Compound & Symmetry & System & Functional & Remark & Result & measured \\
\hline
ordered Sn1.5Ge3.5C & Cm & - & PET-OMAD-S (machine-learned potential) & doubtful: it relaxed to a cell whose proportions differ from the given one's by over 8% & polycrystalline shear modulus in the Voigt-Reuss-Hill approximation 16.83 GPa; polycrystalline Young's modulus (Hill) 46.33 GPa; VRH Poisson's ratio 0.376; polycrystalline longitudinal elastic wave velocity vl 3.748 km s⁻¹; polycrystalline transverse sound velocity 1.671 km s⁻¹; Debye temperature from elastic constants 205.4 K & - \\
NiTiO3 & Pnma & - & AK13 & - & total magnetic moment per atom 0.40 μB per atom & NiTiO3 (R-3): saturation moment per atom 0.446 μB (in a saturating field, 1.5 K, pulsed-field magnetisation) \\
sodium hexafluoroiridate(IV) (Na2IrF6) & P-31m & P = 10 GPa & rev-vdW-DF2 & - & DOS near EF (about ±0.2 eV) 0.804 states/eV per atom; spin polarization P close to the Fermi level -96.90 %; largest atomic spin magnetic moment 0.690 Bohr magnetons & - \\
TiSnVS6 & P-31c & - & HSE06 & - & largest atomic spin magnetic moment 1.415 Bohr magnetons & - \\
Cs2InCl5 & P4/mmm & +1% axial strain in the [100] direction & MN12-SX & - & calculated minimum direct energy gap 3.841 eV & - \\
Ba2ScAuO6 & Fm-3m & - & MS-PBEl & doubtful: it includes the strain energy of another functional's geometry & formation energy per atom -2.08 eV per atom & - \\
CdZn6Se7 & R3m & biaxially strained by +1.5% in the (0001) plane & r2SCAN & - & conduction-band effective mass 0.12 m_0 & - \\
GeSi5 & P2/c & - & r2SCAN & - & hole effective mass (harmonic mean over directions) 0.202 m_0 & - \\
nitrogen (N) & Cmcm & P = 1.5 GPa & r2SCAN & - & calculated minimum direct energy gap 7.533 eV & N2 (Pa-3): optical gap 8.5 eV (film, 6 K, VUV absorption) \\
MoCo4Ni3 & I4/mmm & P = 6 GPa & PBEsol & - & total magnetic moment per atom 0.57 μB per atom & - \\
scandium(III) selenide (Sc2Se3) & Fddd & +1.5% axial strain in the [001] direction & r2SCAN & doubtful & conduction-band effective mass 0.45 m_0 & - \\
Sr4RhAg3 & R-3m & - & LDA & doubtful: it includes the strain energy of another functional's geometry & formation energy per atom -0.18 eV per atom & - \\
La2MnPt3As4 & P-4m2 & spins alternating (001) planes & HSE06 & doubtful: it includes the strain energy of another functional's geometry & energy relative to the FM-initialized state 9.21 meV per Mn atom & - \\
BaCa4Te3Se2 & Cm & biaxially strained by +2.4% in the (010) plane & HSE06 & - & lattice constant a 15.28 Å; unit-cell parameter b 4.403 Å; unit-cell parameter c 11.28 Å; density ρ 4.211 g/cm³; mean nearest-neighbour (NN) spacing 3.108 Å; shortest Se–neighbor distance in the first coordination shell 2.992 Å & - \\
Tl2LiMnH6 & P-3m1 & at 4 GPa & HSE06 & doubtful & calculated band-gap energy 0.56 eV & - \\
GaBN2 & P3m1 & biaxially strained by -1% in the (0001) plane & SCAN & - & conduction-band effective mass 0.36 m_0 & - \\
Mg2AlSi2 & Immm & - & MACE-MPA-0 (machine-learned potential) & - & bulk modulus B 57 GPa & - \\
MoMnAs & P-43m & +0.75% axial strain in the [110] direction & r2SCAN & - & average volume per atom 15.4 Å³ per atom & - \\
Cu2AgIn4 & R-3m & - & r2SCAN & - & calculated band-gap energy 0.00 eV & - \\
RbYS2 & R-3m & +2.4% shear strain between [11-20] and [0001] & PBEsol & - & elastic strain energy 1.346 meV per atom; shear stress σs 0.680 GPa & - \\
Hf4CO & Pmm2 & - & HSE06 & doubtful: it includes the strain energy of another functional's geometry & total energy with respect to the I41md-ordered phase 10.14 meV per atom & - \\
Ti3Fe2Ag & P4/mmm & - & EAM (force field) & - & stiffness matrix element C44 69.35 GPa; VRH Poisson's ratio 0.362; polycrystalline longitudinal elastic wave velocity vl 5.142 km s⁻¹; polycrystalline transverse sound velocity 2.391 km s⁻¹; Debye temperature from elastic constants 322.1 K & - \\
Ag2CdSiS2Se2 & C2 & -0.8% axial strain in the [010] direction & B3LYP & - & calculated minimum direct energy gap 2.142 eV & - \\
HfWAg & P4/nmm & using the HfTaAg cell parameters & LDA & - & DOS near EF (about ±0.2 eV) 0.482 states/eV per atom & - \\
AgCu2Sn4 & C2/m & - & r2SCAN+SOC & - & DOS near EF (about ±0.2 eV) 0.358 states/eV per atom & - \\
In2GaSb3 & C2/m & - & r2SCAN & doubtful: it relaxed to a cell whose proportions differ from the given one's by over 8% & formation energy per atom -0.02 eV per atom & - \\
PdAuAg2Sn6 & P2 & - & r2SCAN & - & DOS near EF (about ±0.2 eV) 0.376 states/eV per atom & - \\
ordered ZnS0.75Te0.25 & Pm & - & PBEsol & without LO-TO splitting & ω_max(Γ) 323 cm^-1 & - \\
PbBeZn2S4 & P3m1 & - & HLE17 & - & hole effective mass (harmonic mean over directions) 0.680 m_0 & - \\
Pt4RhCu5 & C2/m & - & SevenNet-l3i5 (machine-learned potential) & - & bulk modulus B 178 GPa & - \\
Ti3Ru3C4 & P3m1 & - & HSE03 & - & average volume per atom 12.2 Å³ per atom & - \\
GdMn2Si2 & I4/mmm & biaxially strained by +0.8% in the (001) plane & optPBE-vdW & - & DOS near EF (about ±0.2 eV) 0.600 states/eV per atom; spin polarization P close to the Fermi level -20.61 %; largest atomic spin magnetic moment 6.744 Bohr magnetons; elastic strain energy 1.269 meV per atom; mean in-plane stress σ∥ (positive = tensile) 1.691 GPa & - \\